Simulation summary

Na3F2Cl (P-3m1) | PBEsol | electron effective mass: 0.52 electron masses
ScNbO4 (scandium niobate) (C2/m), (001)-plane biaxial strain: +0.8% | GW (G₀W₀@PBEsol) | calculated band gap: 5.1 eV; vs expt.: unstrained ScNbO4 (monoclinic wolframite-type, P2/c): band gap 4.8 eV (powder, UV-vis diffuse reflectance)